{"compound": "PbVO₂(SeO₃)F", "space_group": "Pbca, No. 61", "method": "PBE0", "lattice constant a [Å]": 8.223, "lattice parameter b [Å]": 13.131, "lattice parameter c [Å]": 9.928, "lab value": "a = 8.147, b = 13.026, c = 9.812 Å (293 K, diffraction, on the paper's own axes)"}
{"compound": "Cs₂Ag₂TiS₄", "space_group": "P4₂/mcm, No. 132", "method": "r2SCAN+D3", "E_f [eV per atom]": -1.2}
{"compound": "CrB-type YSi", "space_group": "Cmcm, No. 63", "method": "MACE-MPA-0 (a learned potential that was trained on PBE), at its own relaxed structure and not DFT's", "average volume per atom [Å3/atom]": 22}
{"compound": "seligmannite PbCuAsS₃", "method": "PBE+D3", "total (electronic + ionic) dielectric constant": 22, "lab value": "static permittivity 40 (seligmannite, 295 K, at 2 GHz)"}